Within DFT-HSE06, Rb2AgPSe4 (P-1) is found to have a computed minimum direct energy gap of 2.41 eV and a computed band gap in the presence of spin-orbit coupling of 2.33 eV. KLaS2 (P63/mmc) was studied in DFT-HSE06, where its computed minimum direct energy gap equals 3.72 eV and its computed band gap in the presence of spin-orbit coupling equals 3.44 eV. Experimentally, KLaS2 (R-3m) has a band gap of 3.82 eV (doped, band edge in photoluminescence excitation). C12N2Br2F8 (P21/c) was studied in DFT-HSE06, where its computed minimum direct energy gap equals 2.90 eV and its computed band gap in the presence of spin-orbit coupling equals 2.83 eV. Within DFT-HSE06, LuGaSe2 (R-3m) is found to have a computed minimum direct energy gap of 1.78 eV and a computed band gap in the presence of spin-orbit coupling of 0.86 eV. Within DFT-HSE06, EuMgH4 (Cmc21) is found to have a computed minimum direct energy gap of 1.99 eV. Within DFT-HSE06, NaPdPSe4 (I4/mcm) is found to have a computed minimum direct energy gap of 2.20 eV and a computed band gap in the presence of spin-orbit coupling of 1.68 eV. SrCu3Ti4O12 (Im-3) was studied in DFT-HSE06, where its computed minimum direct energy gap equals 3.32 eV. Within DFT-HSE06, K2CuMnSe4 (Fddd) is found to have a computed minimum direct energy gap of 0.31 eV. Within DFT-HSE06, NaTlCaBr4 (Imma) is found to have a computed minimum direct energy gap of 4.81 eV, a computed band gap in the presence of spin-orbit coupling of 4.34 eV and a computed direct gap Eg,dir with spin-orbit coupling included of 4.51 eV. Fr2CrS2 (Ibam) was studied in DFT-HSE06, where its computed minimum direct energy gap equals 2.35 eV and its computed band gap in the presence of spin-orbit coupling equals 2.25 eV. C15H15FN2O2 (P-1) was studied in DFT-HSE06, where its computed minimum direct energy gap equals 4.34 eV and its computed band gap in the presence of spin-orbit coupling equals 4.32 eV. RuO2 (Pbcn) was studied in DFT-HSE06, where its computed minimum direct energy gap equals 0.90 eV.